* Al1 Fe1 Mn2 Nb2 (Cmcm, No. 63): r2SCAN meta-GGA net magnetic moment 0.00 μB per atom
* CuAu-ordered Ga0.5Al0.5As (P-4m2, No. 115): HSE06 hybrid DFT calculated least direct gap 1.88 eV, density 4.46 g/cm³, energy above competing phases 4 meV/atom
* Ga1 In2 Ni2 (P-3m1, No. 164), (01-11) face, non-spin-polarized: DFT (PBEsol) surface energy 1.29 J/m²
* Hg1 In8 Pb1 Se20 Zn5 (I-4, No. 82), Ag interstitial (Ag_i): r2SCAN+rVV10 binding energy of one added Ag atom 0.13 eV, volume that one added Ag atom takes up 34.8 Å³, change of the cell's net moment with one Ag atom added 0.99 μB
* LiCaLaWO6 (P-1), (01-1) surface: r2SCAN meta-GGA surface energy 0.79 J/m²
* Cd1 O3 Sn1 (R3c, No. 161): the study of doping limits (r2SCAN, against HSE06's band edges) p-type doping limit above the valence-band top 1.71 eV, n-type doping limit below the conduction-band bottom -1.50 eV
* Al1 Li1 N4 Si2 (Pc, No. 7): HSE06 hybrid DFT volume 9.7 Å³ per atom
* Mg24 N24 Ru1 Ti5 (P1, No. 1): r2SCANh calculated band gap 1.33 eV
* N29 Ta18 (Amm2, No. 38): r2SCAN meta-GGA density 9.91 g/cm³, cohesive energy 7.23 eV/atom, states at Fermi level 0.141 per eV per atom
* Co1 Tc3 (P6_3/mmc, No. 194), (30-31) face, non-spin-polarized: r2SCAN meta-GGA work function 4.80 eV
* ordered CuAlSe0.5S1.5 (C2, No. 5): r2SCAN meta-GGA volume 19.1 Å³ per atom
* BeO (P63/mmc): r2SCAN+rVV10 formation energy -2.88 eV per atom [experiment: BeO (P63mc): formation enthalpy = -145 kcal/mol (298 K)]
* Co1 Fe1 Ge1 Si1 Ta1 W1 (P1, No. 1), (02-1) face, non-spin-polarized: r2SCAN meta-GGA (remark: may be polar) surface energy 2.97 J/m²
* Ag5 Cd4 Cu1 Ga2 In8 Li4 S24 (P-4, No. 81): r2SCAN meta-GGA bulk modulus 53 GPa
* Al1 As24 B1 Mg15 P8 Si15 (P1, No. 1), (12-2) face: r2SCAN meta-GGA surface energy 0.75 J/m²
* Fe1 Si2 Tb2 (C2/m, No. 12), compare: elements: DFT (PBEsol) (remark: 4f levels left out) volume in PBEsol 18.44 Å³ per atom, formation energy in PBEsol -0.753 eV per atom [experiment: volume = 19.24 Å³/atom (diffraction)]
* KCuHfS3 (Cmcm): r2SCAN meta-GGA formation energy -1.48 eV per atom
* Ag6 F12 Y1 (R-3, No. 148): r2SCAN meta-GGA elongation of the equilibrium shape 1, flatness of the equilibrium shape 1.06, share of the equilibrium shape on its main form of face 39 %, mean surface energy of the equilibrium shape 0.32 J/m², formation energy of a 5 nm particle -1.859 eV per atom, sphericity of the equilibrium shape 0.93
* N48 W31 (P-31m, No. 162): r2SCAN meta-GGA shear modulus 180 GPa, Young's modulus 438 GPa
* Cu1 In1 S4 Sc2 (Pmma, No. 51): r2SCAN+rVV10 calculated band gap 0.88 eV
* Ba1 Cs2 Ga4 O32 Sb8 Zn4 (P1, No. 1): r2SCAN meta-GGA shear modulus 45 GPa, Young's modulus 121 GPa
* In1 O4 Re1 (C2/c, No. 15): r2SCAN meta-GGA volume 17.5 Å³ per atom
* Cr2 P1 (P2_1/m, No. 11), non-spin-polarized: r2SCAN meta-GGA shear modulus 132 GPa, Young's modulus 332 GPa
* beta-Ga2O3 (C2/m), (100) surface, on: cation: r2SCAN meta-GGA adsorption energy of H2O on a metal or metalloid ion -0.65 eV, adsorption energy of NH3 on a metal or metalloid ion -0.82 eV, adsorption energy of H2O on a metal or metalloid ion less that of NH3 0.17 eV
* NaSc12Zr9S24 (P-62m): r2SCAN+rVV10 net magnetic moment 0.00 μB per atom
* Ag1 Cs2 Te4 V1 (Fddd, No. 70): r2SCAN meta-GGA electronic permittivity by r2SCAN 7.32
* HfCu (P4/nmm), (001) surface: DFT (PBEsol) work function 4.52 eV
* Li2 Se2 Zn1 (Pmn2_1, No. 31), (101) face: r2SCAN+rVV10 surface energy 0.49 J/m²
* C12 Hf18 Te5 (P-62m, No. 189): r2SCAN meta-GGA (remark: the magnetic order is undecided) largest atomic moment 0.04 μB, magnetisation 0.02 T, size of the spin polarisation at Fermi level 15 %
* C1 Te3 Zr5 (P6_3/mcm, No. 193), non-spin-polarized: r2SCAN meta-GGA formation energy -0.77 eV per atom
* Ag1 S16 Tl1 Zn14 (P3m1, No. 156): r2SCANh formation energy -0.90 eV per atom
* α-NiMoO4: r2SCAN+U+rVV10 density 4.97 g/cm³, energy above competing phases 24 meV/atom